First-principles data

BaSrBi$_2$O$_2$Se$_3$ (space group #8) was studied in DFT-LDA, where its volume per atom equals 24.5 Å^3/atom.

ZrAuAl (space group F-43m) (-1% biaxial strain in the (001) plane) was studied in PBEsol on HSE06 bands with spin–orbit coupling, where its orientation-averaged electron mobility at 300 K equals 454.9 cm² V⁻¹ s⁻¹, its μ$_n$ (∥ strain plane, avg., 300 K) equals 452.0 cm² V⁻¹ s⁻¹, its out-of-plane electron mobility at 300 K under in-plane strain equals 460.7 cm² V⁻¹ s⁻¹, its p-type carrier mobility at 300 K (orientational average) equals 1133 cm² V⁻¹ s⁻¹, its mean in-plane hole mobility at 300 K (plane of strain) equals 1451 cm² V⁻¹ s⁻¹ and its out-of-plane hole mobility at 300 K (normal to the strain plane) equals 496.0 cm² V⁻¹ s⁻¹.

FrAgCu$_2$Te$_2$ (space group #12) was studied in HSE, where its calculated E$_g$ equals 2.36 eV.

Within rVV10, Cd$_2$MnI$_5$Cl (space group #8) is found to have a volume per atom of 34.1 Å^3/atom.

Within PET-MAD-S 1.6 (machine-learned potential), ordered CdSiP$_{0.5}$Sb$_{0.5}$As (space group #5) (under uniaxial strain of +2% in the [010] direction) is found to have a lowest ω$_{opt}$(Γ) (< 0 if imaginary) of 49.46 1/cm.

Ba$_2$Au$_4$ZnGaIn$_2$ (space group #21) (biaxially strained by -1% in the (001) plane) was studied in r²SCAN, where its length of lattice vector a equals 6.367 Å, its unit cell dimension b equals 11.70 Å, its c-axis lattice parameter equals 6.608 Å, its density equals 9.627 g/cm³, its ⟨d$_{NN}$⟩ equals 2.882 Å and its smallest first-neighbour distance of gallium equals 2.726 Å.

ordered Ba$_{0.5}$Ca$_{0.5}$Ga$_2$O$_4$ (space group #44) was studied in GGA-PBEsol (remark: without LO-TO splitting), where its highest-frequency Γ mode without LO–TO splitting equals 754 1/cm.

platinum diselenide (space group #227) was studied in GFN1-xTB (tight binding), where its volume per atom equals 22.1 Å^3/atom. When PtSe2 (P-3m1) is measured, the volume is 20.18 Å³/atom (diffraction).